Formula & Symmetry & Method & Result & experiment \\
\hline
Pt$_2$Al & Pmma, orthorhombic & r2SCAN meta-GGA & cell volume per atom 14.6 Å3/atom & - \\
calcium magnesium nitride & P$\bar{3}$m1, trigonal & DD-RSH-CAM & theoretical energy band gap 3.68 eV & band gap = 3.2 eV (trigonal P-3m1, powder, 300 K, diffuse reflectance) \\
Pd$_2$RhTe$_2$ & Ibam, orthorhombic & r²SCAN+rVV10 & theoretical density 9.88 g/cm³; energy relative to the most stable decomposition products -21 meV per atom; cohesive energy of the solid 4.34 eV atom⁻¹; N(E$_F$) 0.33 per eV per atom & - \\
Hf$_4$CoGa & P4/mcc, tetragonal & r2SCAN meta-GGA & median-to-maximum ratio of the plasma frequencies along the three principal axes 0.76; flat-surface solar absorptance 42 %; light transmittance τ$_v$ of a layer of thickness 200 nm under daylight illumination 0.00 %; −Re(ε)/Im(ε) at a wavelength of 555 nm 0.03; spectral reflectance at 555 nm 48 %; 555 nm reflectivity contrast between light polarizations 3 points & - \\